Simulation summary

La4S4TeSe in #12 was studied in PET-OMAD-S (machine-learned potential), where its formation energy equals -1.9 eV per atom.

When TiB (Pnma) is measured, the volume is 10.67 Å³/atom (diffraction). Within DFT-PBEsol, CrB-type TiB is found to have a mean atomic volume of 10 Å3/atom.

Within DFT-r2SCAN, CaPdGa6 in #123 (fixed CaPdAl6 cell) is found to have a density of electronic states g(E) within roughly 0.2 eV on either side of the Fermi level of 0.279 states/eV per atom.

GaAl2B2N5 in #160 (under biaxial strain of -2.25% in the (0001) plane, other dimensions fixed) was studied in r²SCANh, where its calculated bandgap energy equals 3.5 eV.

BSiSbN4 in #146 was studied in MACE-MPA-0 (machine-learned potential), where its mean atomic volume equals 15 Å3/atom.

SrZnSn in P63/mmc was studied in DFT-HSE06, where its B0 equals 41 GPa.

RbAuS in #187 was studied in DFT-r2SCAN, where its density of electronic states g(E) within roughly 0.2 eV on either side of the Fermi level equals 0.059 states/eV per atom.

Within TM, Pd2CuAl in Fmmm is found to have a density of electronic states g(E) within roughly 0.4 eV on either side of the Fermi level of 0.258 states/eV per atom.